Calculated properties

| formula | symmetry | case | functional | remark | result | expt. |
|---|---|---|---|---|---|---|
| TiNbNi<sub>3</sub>Al<sub>3</sub> | R3m | - | PET-OMat-S (machine-learned potential) | - | shear modulus (Hill average) 47.44 GPa; Young's modulus (Hill average) 127.8 GPa; elastic constant C11 219.2 GPa; elastic constant C12 120.7 GPa; elastic constant C13 82.50 GPa; elastic constant C33 245.0 GPa | - |
| PbSnBr<sub>6</sub> | P312 | - | SevenNet-l3i5+D3(BJ) (machine-learned potential) | - | shear modulus (Hill average) 3.12 GPa; Young's modulus (Hill average) 8.50 GPa; elastic constant C11 17.34 GPa; elastic constant C12 10.55 GPa; elastic constant C13 4.48 GPa; elastic constant C33 19.50 GPa | - |
| Cd<sub>2</sub>SSe | P3m1 | lattice parameters set to Hg<sub>2</sub>SSe values | PET-OMat-S (machine-learned potential) | - | shear modulus (Hill average) 16.68 GPa; Young's modulus (Hill average) 44.12 GPa; elastic constant C11 64.56 GPa; elastic constant C12 32.93 GPa; elastic constant C13 26.14 GPa; elastic constant C33 72.96 GPa | - |
| zinc-blende ZnSe | F-43m | - | MACE-MPA-0 (machine-learned potential) | - | shear modulus (Hill average) 26.41 GPa; Young's modulus (Hill average) 68.74 GPa; elastic constant C11 78.51 GPa; elastic constant C12 47.25 GPa; elastic constant C44 37.53 GPa | shear modulus = 29.1 GPa, Young's modulus = 67.2 GPa (cubic), C11 = 90 GPa (zincblende, 298 K), C12 = 48.8 GPa (cubic ZnS structure), C44 = 40.7 GPa (cubic, single crystal, 298 K) |
| Mg<sub>2</sub>Zn<sub>3</sub>O<sub>5</sub> | I-4m2 | - | MACE-MPA-0+D3(BJ) (machine-learned potential) | - | shear modulus (Hill average) 41.85 GPa; Young's modulus (Hill average) 113.4 GPa; elastic constant C11 217.8 GPa; elastic constant C12 73.80 GPa; elastic constant C13 117.1 GPa; elastic constant C33 135.7 GPa | - |
| NiAg<sub>9</sub> | P-6m2 | - | EAM (force field) | - | shear modulus (Hill average) 32.10 GPa; Young's modulus (Hill average) 87.62 GPa; elastic constant C11 159.8 GPa; elastic constant C12 95.37 GPa; elastic constant C13 71.37 GPa; elastic constant C33 175.3 GPa | - |
| LiRhGa2 | Fm-3m | - | PET-OMAD-S (machine-learned potential) | - | shear modulus (Hill average) 36.10 GPa; Young's modulus (Hill average) 98.05 GPa; elastic constant C11 126.7 GPa; elastic constant C12 109.3 GPa; elastic constant C44 83.25 GPa; Poisson's ratio (Hill average) 0.358 | - |
| Sn3Ge3N8 | R3 | - | PET-OMat-S (machine-learned potential) | - | shear modulus (Hill average) 56.26 GPa; Young's modulus (Hill average) 146.3 GPa; elastic constant C11 202.5 GPa; elastic constant C12 73.22 GPa; elastic constant C13 72.24 GPa; elastic constant C33 263.1 GPa | - |
| EuAg<sub>3</sub>Hg<sub>2</sub> | Cmmm | - | SevenNet-0 (machine-learned potential) | - | shear modulus (Hill average) 14.73 GPa; Young's modulus (Hill average) 40.80 GPa; Poisson's ratio (Hill average) 0.385; longitudinal speed of sound in a polycrystal 2.786 km/s; transverse speed of sound in a polycrystal 1.205 km/s; elastic Debye temperature 140.7 K | - |
| K<sub>4</sub>CuCrS<sub>4</sub> | I222 | - | PET-OMat-S (machine-learned potential) | - | shear modulus (Hill average) 10.56 GPa; Young's modulus (Hill average) 27.83 GPa | - |
| Pb3ZrNb2O9 | Pm | - | SevenNet-l3i5 (machine-learned potential) | - | shear modulus (Hill average) 49.22 GPa; Young's modulus (Hill average) 129.2 GPa; Poisson's ratio (Hill average) 0.313; longitudinal speed of sound in a polycrystal 4.742 km/s; transverse speed of sound in a polycrystal 2.474 km/s; elastic Debye temperature 339.1 K | - |
| Cs<sub>2</sub>NaCuO<sub>2</sub> | C2/m | - | MACE-MPA-0 (machine-learned potential) | - | shear modulus (Hill average) 5.55 GPa; Young's modulus (Hill average) 14.78 GPa; Poisson's ratio (Hill average) 0.332; longitudinal speed of sound in a polycrystal 2.533 km/s; transverse speed of sound in a polycrystal 1.269 km/s; elastic Debye temperature 135.1 K | - |
| LiBiBr<sub>4</sub> | C2/m | - | MACE-MPA-0+D3(BJ) (machine-learned potential) | - | shear modulus (Hill average) 7.12 GPa; Young's modulus (Hill average) 18.07 GPa; Poisson's ratio (Hill average) 0.269 | - |
| ScYAl<sub>2</sub>As<sub>4</sub> | I4/mmm | - | SevenNet-0 (machine-learned potential) | - | shear modulus (Hill average) 27.16 GPa; Young's modulus (Hill average) 73.46 GPa; elastic constant C11 170.2 GPa; elastic constant C12 47.70 GPa; elastic constant C13 38.06 GPa; elastic constant C33 158.3 GPa | - |
| Hf<sub>3</sub>TiN<sub>2</sub> | Amm2 | - | MACE-MPA-0 (machine-learned potential) | - | shear modulus (Hill average) 56.00 GPa; Young's modulus (Hill average) 154.3 GPa | - |
| 2H-InAs | - | - | PBEsol | doubtful | shear modulus (Hill average) 24.21 GPa; Young's modulus (Hill average) 63.40 GPa; elastic constant C11 90.05 GPa; elastic constant C12 44.62 GPa; elastic constant C13 30.53 GPa; elastic constant C33 107.3 GPa | InAs (F-43m): shear modulus = 28 GPa, Young's modulus = 74 GPa |
| zinc-blende GaP | F-43m | - | LDA | - | shear modulus (Hill average) 56.40 GPa; Young's modulus (Hill average) 139.9 GPa; elastic constant C11 142.9 GPa; elastic constant C12 63.51 GPa; elastic constant C44 71.39 GPa | shear modulus = 56.5 GPa, Young's modulus = 139 GPa (polycrystal, 298 K), C11 = 141.2 GPa (single crystal, 300 K), C12 = 62.5 GPa (cubic, single crystal), C44 = 70.28 GPa (single crystal, 300 K) |
| wurtzite HgSe | - | lattice parameters set to CdSe values | PBEsol | doubtful | shear modulus (Hill average) 10.97 GPa; Young's modulus (Hill average) 31.07 GPa; elastic constant C11 76.38 GPa; elastic constant C12 58.80 GPa; elastic constant C13 48.02 GPa; elastic constant C33 89.56 GPa | unstrained HgSe (F-43m): shear modulus = 14.8 GPa (isotropic average of measured elastic constants) |
| zinc-blende GaAs | - | - | r2SCAN | - | shear modulus (Hill average) 46.14 GPa; Young's modulus (Hill average) 114.2 GPa; elastic constant C11 116.1 GPa; elastic constant C12 50.93 GPa; elastic constant C44 58.25 GPa | shear modulus = 46.6 GPa, Young's modulus = 120 GPa (zincblende), C11 = 122.1 GPa (zincblende), C12 = 53.8 GPa (cubic, single crystal), C44 = 59.5 GPa (cubic) |
| RhCo<sub>3</sub> | Pm-3m | - | PET-OMat-S (machine-learned potential) | - | shear modulus (Hill average) 86.54 GPa; Young's modulus (Hill average) 208.9 GPa; energy relative to the Cmmm structure -8.24 meV/atom; Poisson's ratio (Hill average) 0.207; longitudinal speed of sound in a polycrystal 4.895 km/s; transverse speed of sound in a polycrystal 2.975 km/s | - |
| MgZnSe<sub>2</sub> | R3m | - | PET-OMat-S+D3(BJ) (machine-learned potential) | - | shear modulus (Hill average) 19.70 GPa; Young's modulus (Hill average) 52.76 GPa; elastic constant C11 86.68 GPa; elastic constant C12 40.42 GPa; elastic constant C13 35.67 GPa; elastic constant C33 95.40 GPa | - |
| Re<sub>3</sub>MoO<sub>12</sub> | Im-3m | - | PBEsol | - | shear modulus (Hill average) 130.6 GPa; Young's modulus (Hill average) 334.2 GPa; Poisson's ratio (Hill average) 0.279; longitudinal speed of sound in a polycrystal 8.046 km/s; transverse speed of sound in a polycrystal 4.452 km/s; elastic Debye temperature 622.7 K | - |
| K<sub>2</sub>BiNbO<sub>6</sub> | P4/mmm | - | PET-OMat-S (machine-learned potential) | - | shear modulus (Hill average) 85.77 GPa; Young's modulus (Hill average) 204.3 GPa; elastic constant C11 291.7 GPa; elastic constant C12 31.35 GPa; elastic constant C13 23.43 GPa; elastic constant C33 255.1 GPa | - |
| Ga<sub>3</sub>As<sub>2</sub>Bi | I-4m2 | - | PBE | - | shear modulus (Hill average) 27.98 GPa; Young's modulus (Hill average) 70.62 GPa; elastic constant C11 89.09 GPa; elastic constant C12 25.28 GPa; elastic constant C13 34.83 GPa; elastic constant C33 77.05 GPa | - |
| wurtzite InP | - | - | PBE | - | shear modulus (Hill average) 31.35 GPa; Young's modulus (Hill average) 80.13 GPa; elastic constant C11 105.6 GPa; elastic constant C12 42.70 GPa; elastic constant C13 31.00 GPa | InP (F-43m): shear modulus = 33 GPa, Young's modulus = 86 GPa |
| Hf<sub>3</sub>TiAl<sub>2</sub>C<sub>2</sub> | P-3m1 | P-3m1 ordering, 17% unlike pairs | PET-MAD-S 1.6 (machine-learned potential) | - | shear modulus (Hill average) 113.2 GPa; Young's modulus (Hill average) 264.3 GPa; highest zone-centre vibration of the computed cell 623.7 cm⁻¹; energy relative to the P3m1 order -0.457 meV/atom; Poisson's ratio (Hill average) 0.168; longitudinal speed of sound in a polycrystal 5.705 km/s | - |
| Al3BSb2As2 | Pmm2 | - | SevenNet-l3i5 (machine-learned potential) | - | shear modulus (Hill average) 25.18 GPa; Young's modulus (Hill average) 66.43 GPa; Poisson's ratio (Hill average) 0.319; Vickers hardness (empirical estimate) 3.803 GPa; longitudinal speed of sound in a polycrystal 4.774 km/s; transverse speed of sound in a polycrystal 2.462 km/s | - |
| wurtzite InN | P63mc | - | GFN1-xTB (tight binding) | - | shear modulus (Hill average) 28.57 GPa; Young's modulus (Hill average) 76.27 GPa; elastic constant C11 118.8 GPa; elastic constant C12 56.96 GPa; elastic constant C13 52.34 GPa; elastic constant C33 131.0 GPa | C12 = 104 GPa (wurtzite, 300 K); InN (P63mc): C11 = 225 GPa (film, grazing-incidence inelastic x-ray scattering), C13 = 108 GPa (film, grazing-incidence inelastic x-ray scattering), C33 = 265 GPa (film, grazing-incidence inelastic x-ray scattering) |
| Au<sub>2</sub>Ni<sub>3</sub>Sn<sub>2</sub> | C2/m | - | PET-OMat-S (machine-learned potential) | - | shear modulus (Hill average) 22.90 GPa; Young's modulus (Hill average) 63.91 GPa | - |
| Hf3Ru3As2P | P-6 | - | PET-MAD-S 1.6 (machine-learned potential) | - | shear modulus (Hill average) 85.51 GPa; Young's modulus (Hill average) 222.0 GPa; elastic constant C11 311.2 GPa; elastic constant C12 116.6 GPa; elastic constant C13 125.5 GPa; elastic constant C33 290.5 GPa | - |
| WMoCo<sub>6</sub> | P4/mmm | - | SevenNet-0 (machine-learned potential) | - | shear modulus (Hill average) 83.32 GPa; Young's modulus (Hill average) 227.3 GPa; elastic constant C11 410.0 GPa; elastic constant C12 187.2 GPa; elastic constant C13 240.6 GPa; elastic constant C33 353.6 GPa | - |
| RuSb<sub>4</sub> | P-1 | - | PET-OMAD-S (machine-learned potential) | - | shear modulus (Hill average) 43.98 GPa; Young's modulus (Hill average) 112.5 GPa; Poisson's ratio (Hill average) 0.279; longitudinal speed of sound in a polycrystal 4.292 km/s; transverse speed of sound in a polycrystal 2.378 km/s; elastic Debye temperature 269.3 K | - |